## Pt3Ru4 in I4/mmm, no. 139
r²SCAN results
volume per atom: 14.3 Å³ per atom

## MnO3Zr in R-3, no. 148
r2SCAN+U results
volume per atom: 12.3 Å³ per atom

## O9Sc4Sr3 in R3, no. 146
r²SCAN results
volume per atom: 13.7 Å³ per atom

## Mg4Se5Zn in R3m, no. 160
HSE06+D3 results
volume per atom: 24.6 Å³ per atom

## Mn3S4Se2 in P21/c, no. 14
r²SCAN results
volume per atom: 19.7 Å³ per atom

## Co3FeGe in R-3m, no. 166
r²SCAN results
volume per atom: 11.4 Å³ per atom

## Mg2NbN3 in C2/c
r²SCAN results
volume per atom: 10.4 Å³ per atom

## AlF4H4N in P42/mbc, no. 135
r2SCAN+rVV10 results
volume per atom: 7.9 Å³ per atom
experiment: volume 8.12 Å³/atom (diffraction)

## α-Mn3O4
r2SCAN+U results
volume per atom: 11.3 Å³ per atom
experiment: volume 11.22 Å³/atom (diffraction)

## Lu2Mn2O7 in Fd-3m
r²SCAN results
volume per atom: 10.7 Å³ per atom

## Cs2Ca2TeO6 in C2/m
r²SCAN results
volume per atom: 18.7 Å³ per atom

## C2Cr2V in Cmc21, no. 36
r²SCAN results
volume per atom: 9.2 Å³ per atom
experiment: C2Cr2V (Cmcm): volume 9.27 Å³/atom (diffraction)

## La4O4Se3 in Amm2, no. 38
r²SCAN results
volume per atom: 21.2 Å³ per atom
experiment: volume 21.02 Å³/atom (298 K, diffraction)

## Cu2SnTh in P63/mmc, no. 194
r²SCAN results
volume per atom: 19.9 Å³ per atom

## Cl2FHRa2 in P4/nmm, no. 129
r²SCAN results
volume per atom: 25.5 Å³ per atom

## Ag2GeS2Se in Cmc21, no. 36
r2SCAN+rVV10 results
volume per atom: 23.1 Å³ per atom

## Ca3CdO4 in Cmmm, no. 65
r²SCAN results
volume per atom: 13.5 Å³ per atom

## FeAlSi in I4mm
r²SCAN results
volume per atom: 12.1 Å³ per atom

## Y2CuS in Cmcm
r²SCAN results
volume per atom: 21.6 Å³ per atom

## Pr2Mn2Co15 in R-3m
r²SCAN results
volume per atom: 13.3 Å³ per atom

## Zn3WN4 in Pmn21
r2SCANh results
volume per atom: 12.2 Å³ per atom

## CuO2Ti4 in Cmcm, no. 63
r²SCAN results
volume per atom: 12.0 Å³ per atom

## Al2B2CoFe2 in Cmmm, no. 65
r²SCAN results
volume per atom: 9.8 Å³ per atom

## As2Ba3O8 in R-3m, no. 166
r²SCAN results
volume per atom: 15.8 Å³ per atom
experiment: volume 15.63 Å³/atom (diffraction)

## O4SnTi in Cmmm, no. 65
r²SCAN results
volume per atom: 11.3 Å³ per atom

## Bi2O10SeTe2 in C2/c, no. 15
r²SCAN results
volume per atom: 15.6 Å³ per atom
experiment: volume 14.83 Å³/atom (173 K, diffraction)

## MoN3Y in Pna21, no. 33
r²SCAN results
volume per atom: 12.2 Å³ per atom

## S2Sn in R-3m, no. 166
r2SCAN+rVV10 results
volume per atom: 23.1 Å³ per atom

## CaO9W3 in Cmcm, no. 63
r²SCAN results
volume per atom: 13.9 Å³ per atom

## Fe7O18Ti5 in P1, no. 1
r2SCAN+U results
volume per atom: 10.5 Å³ per atom

## Mg5CdO6 in C2/m
r²SCAN results
volume per atom: 10.0 Å³ per atom

## A15 GeV3 in Pm-3n, no. 223, no spin
r²SCAN results
volume per atom: 13.3 Å³ per atom
experiment: GeV3 (Pm-3n): volume 13.61 Å³/atom (diffraction)